Computed values

Crystal & Space group & Case & Functional & Volume [Å³ per atom] & measured \\
\hline
HgF$_{2}$ & Pnma, #62 & - & HSE06 & 13.9 & HgF2 (Fm-3m): volume 14.17 Å³/atom (diffraction) \\
GaAl$_{2}$BP$_{4}$ & Pmm2, #25 & at 4.5 gigapascals & HSE06 & 17.2 & - \\
TiB & I4$_{1}$/amd, #141 & - & GGA-PBEsol & 10.4 & TiB (Pnma): volume 10.67 Å³/atom (diffraction) \\
Hf$_{2}$MoRu & P4/mmm, #123 & - & rSCAN & 17.4 & - \\
Ge$_{2}$N$_{2}$O & Imm2, #44 & - & r²SCAN & 13.8 & Ge2N2O (Cmc21): volume 13.68 Å³/atom (diffraction) \\
NbWAs2P2 & Cm & - & GGA-PBEsol & 16.1 & - \\
Rh$_{2}$Ni$_{2}$Mg$_{3}$In & Fmmm, #69 & biaxial ε$_{∥}$ = +3%, (100) plane & r²SCAN+rVV10 & 14.9 & - \\
InGa$_{2}$AlP$_{4}$ & P3m1, #156 & - & r²SCAN+D3(BJ) & 21.3 & - \\
Ba$_{2}$OPo & P4/nmm, #129 & - & r²SCAN+D4 & 33.1 & - \\
white tin (Sn) & - & uniaxially strained by -1% along [001] & GGA-PBEsol & 26.7 & unstrained Sn (I41/amd): volume 27.06 Å³/atom (298 K, diffraction) \\
LiLa$_{2}$CuO$_{2}$S$_{2}$ & P$\bar{4}$m2, #115 & biaxial ε$_{∥}$ = -0.8%, (100) plane & GGA-PBEsol & 16.3 & - \\
B2NP & P-4m2 & -2% biaxial strain in the (001) plane & GGA-PBEsol & 8.3 & - \\